First-principles data

| Compound | Symmetry | Case | Method | Remark | Result | measured |
|---|---|---|---|---|---|---|
| LaScNi2Sn2 | No. 164 | - | GGA-PBEsol | - | electronic density of states near the Fermi level (within about 0.2 eV) 0.490 states/eV per atom | - |
| RuNi | No. 166 | - | r2SCAN meta-GGA | - | electronic density of states near the Fermi level (within about 0.2 eV) 1.212 states/eV per atom; mean Fermi velocity ⟨vF⟩ 3.990 10⁵ m/s | - |
| CaRuIrAs2 | No. 119 | - | r2SCAN meta-GGA | - | electronic density of states near the Fermi level (within about 0.2 eV) 0.350 states/eV per atom; unscreened plasma energy averaged over polarisation directions 3.942 eV; basal-plane Drude plasma energy ħω_p 3.895 eV; ħω_p,c 4.034 eV; ρ0λ averaged over transport directions 17.98 10⁻¹⁶ Ω m²; in-plane ρ0 × λ (⊥ c) 19.15 10⁻¹⁶ Ω m² | - |
| WRu3Cu2 | No. 123 | in the unit cell of WPt3Cu2 | r2SCAN meta-GGA | - | electronic density of states near the Fermi level (within about 0.2 eV) 1.415 states/eV per atom; unscreened plasma energy averaged over polarisation directions 5.769 eV; basal-plane Drude plasma energy ħω_p 6.535 eV; ħω_p,c 3.798 eV; ρ0λ averaged over transport directions 5.711 10⁻¹⁶ Ω m²; in-plane ρ0 × λ (⊥ c) 4.522 10⁻¹⁶ Ω m² | - |
| Mg2PdAl | No. 194 | - | DFT-LDA | - | electronic density of states near the Fermi level (within about 0.2 eV) 0.322 states/eV per atom | - |
| Bi2Te3-type In2Te3 | - | uniaxially strained by +3% along [11-20] | r²SCAN+D3(BJ)-ATM+SOC | - | electronic density of states near the Fermi level (within about 0.2 eV) 0.249 states/eV per atom | - |
| TiTaNbIr | No. 216 | -1.5% biaxial strain parallel to (001), zero out-of-plane strain | WC | - | electronic density of states near the Fermi level (within about 0.2 eV) 0.706 states/eV per atom; mean Fermi velocity ⟨vF⟩ 3.818 10⁵ m/s; E_strain 11.87 meV/atom; average in-plane stress (tensile positive) -8.380 GPa | - |
| YZn3Co2 | No. 65 | - | DFT-LDA | - | electronic density of states near the Fermi level (within about 0.2 eV) 0.801 states/eV per atom; spin polarisation of the electronic states near the Fermi level -30.40 %; maximum local spin moment 0.925 μ_B | - |
| ZnNbF6 | P312 | at 10 GPa | r2SCAN meta-GGA | - | electronic density of states near the Fermi level (within about 0.2 eV) 1.263 states/eV per atom | - |
| TiNb3B4 | Cm | - | MS-PBEl | - | electronic density of states near the Fermi level (within about 0.2 eV) 0.277 states/eV per atom | - |
| PtCu3 | Pm-3m | - | GGA-PBEsol | - | electronic density of states near the Fermi level (within about 0.2 eV) 0.488 states/eV per atom; mean Fermi velocity ⟨vF⟩ 5.543 10⁵ m/s | - |
| Ca2AgIn | P4/mmm | - | GGA-PBEsol | - | electronic density of states near the Fermi level (within about 0.2 eV) 0.628 states/eV per atom; isotropic shear modulus μ (Hill approximation) 19.78 GPa; E_Hill 50.97 GPa; elastic constant C11 57.30 GPa; elastic constant C12 26.01 GPa; elastic constant C13 36.30 GPa | - |
| IrGe | No. 198 | - | HSE06 hybrid DFT | - | electronic density of states near the Fermi level (within about 0.2 eV) 0.113 states/eV per atom; isotropic shear modulus μ (Hill approximation) 63.20 GPa; E_Hill 174.2 GPa; elastic constant C11 327.8 GPa; elastic constant C12 194.4 GPa; elastic constant C44 60.96 GPa | - |
| TiZr2V | No. 216 | - | GGA-PBEsol | - | electronic density of states near the Fermi level (within about 0.2 eV) 1.712 states/eV per atom; mean Fermi velocity ⟨vF⟩ 3.012 10⁵ m/s; spin polarisation of the electronic states near the Fermi level -7.67 %; maximum local spin moment 1.517 μ_B | - |
| BaPd2Zn | No. 166 | - | WC | - | electronic density of states near the Fermi level (within about 0.2 eV) 0.392 states/eV per atom; mean Fermi velocity ⟨vF⟩ 6.375 10⁵ m/s | - |
| NbSe2 | R-3m | - | HSE06+D3(BJ) | - | electronic density of states near the Fermi level (within about 0.2 eV) 0.435 states/eV per atom; mean Fermi velocity ⟨vF⟩ 6.362 10⁵ m/s | - |
| ZrNb2WP4 | No. 25 | - | OFR2 | - | electronic density of states near the Fermi level (within about 0.2 eV) 0.381 states/eV per atom | - |
| Au2SbTe | No. 38 | - | rev-vdW-DF2 | doubtful: it relaxed to a cell whose proportions differ from the given one's by over 8% | electronic density of states near the Fermi level (within about 0.2 eV) 0.475 states/eV per atom; mean Fermi velocity ⟨vF⟩ 8.088 10⁵ m/s | - |
| Cd2SeTe | No. 59 | - | DFT-LDA | - | electronic density of states near the Fermi level (within about 0.2 eV) 0.308 states/eV per atom | - |
| Zr3C2 | No. 164 | -1.5% biaxial strain parallel to (11-20) | GGA-PBEsol | - | electronic density of states near the Fermi level (within about 0.2 eV) 0.471 states/eV per atom; E_strain 6.730 meV/atom; average in-plane stress (tensile positive) -4.851 GPa | - |
| SrNb2Si2C | No. 123 | - | SOGGA11 | - | electronic density of states near the Fermi level (within about 0.2 eV) 0.498 states/eV per atom; isotropic shear modulus μ (Hill approximation) 72.67 GPa; E_Hill 179.8 GPa; elastic constant C11 262.2 GPa; elastic constant C12 87.32 GPa; elastic constant C13 49.29 GPa | - |
| ZrPdSn | No. 194 | - | WC | - | electronic density of states near the Fermi level (within about 0.2 eV) 0.705 states/eV per atom | - |
| V8Rh | No. 139 | uniaxially strained by +2.4% along [001] | DFT-LDA | - | electronic density of states near the Fermi level (within about 0.2 eV) 1.103 states/eV per atom | - |
| PtZn3 | No. 139 | - | r2SCAN meta-GGA | - | electronic density of states near the Fermi level (within about 0.2 eV) 0.216 states/eV per atom; mean Fermi velocity ⟨vF⟩ 10.07 10⁵ m/s; unscreened plasma energy averaged over polarisation directions 6.806 eV; basal-plane Drude plasma energy ħω_p 7.452 eV; ħω_p,c 5.284 eV; ρ0λ averaged over transport directions 11.60 10⁻¹⁶ Ω m² | - |
| fcc Ir | Fm-3m | +1.6% biaxial strain in the (111) plane | GGA-PBEsol | - | electronic density of states near the Fermi level (within about 0.2 eV) 0.956 states/eV per atom; mean Fermi velocity ⟨vF⟩ 7.592 10⁵ m/s; unscreened plasma energy averaged over polarisation directions 10.50 eV; basal-plane Drude plasma energy ħω_p 10.51 eV; ħω_p,c 10.48 eV; ρ0λ averaged over transport directions 3.736 10⁻¹⁶ Ω m² | Ir (Fm-3m): product of resistivity and mean free path 3.8 10⁻¹⁶ Ω m² (film, 295 K, by Fuchs' model, Fuchs-Sondheimer fit of resistivity against thickness) |
| fluorite-type CoSi2 | Fm-3m | +2.25% shear strain between [110] and [001] | HSE03 | - | electronic density of states near the Fermi level (within about 0.2 eV) 0.273 states/eV per atom; mean Fermi velocity ⟨vF⟩ 9.224 10⁵ m/s; E_strain 2.026 meV/atom; τ_shear 2.347 GPa | - |
| L10 MnAl | - | -2.4% biaxial strain parallel to (110), zero out-of-plane strain | HSE06 hybrid DFT | - | electronic density of states near the Fermi level (within about 0.2 eV) 0.326 states/eV per atom; spin polarisation of the electronic states near the Fermi level -42.50 %; maximum local spin moment 3.841 μ_B | unstrained MnAl (τ, P4/mmm): ordered moment 1.94 μB (for Mn) |
| Cu2GeSSe2 | No. 44 | - | r2SCAN meta-GGA | - | electronic density of states near the Fermi level (within about 0.2 eV) 0.159 states/eV per atom | - |
| WNbCSi | Pmm2 | - | LDA+SOC | - | electronic density of states near the Fermi level (within about 0.2 eV) 0.477 states/eV per atom; mean Fermi velocity ⟨vF⟩ 3.741 10⁵ m/s | - |
| TaWRu4Pt2 | No. 139 | - | DFT-LDA | - | electronic density of states near the Fermi level (within about 0.2 eV) 0.602 states/eV per atom | - |
| Pd4PtAg4 | I4/mmm | +2% uniaxial strain along [001] | r2SCAN meta-GGA | - | electronic density of states near the Fermi level (within about 0.2 eV) 0.475 states/eV per atom; E_strain 1.435 meV/atom; σ (uniaxial, tension positive) 1.446 GPa | - |
| SnCSi | No. 44 | +2.4% biaxial strain parallel to (001) | TM | - | electronic density of states near the Fermi level (within about 0.2 eV) 0.174 states/eV per atom | - |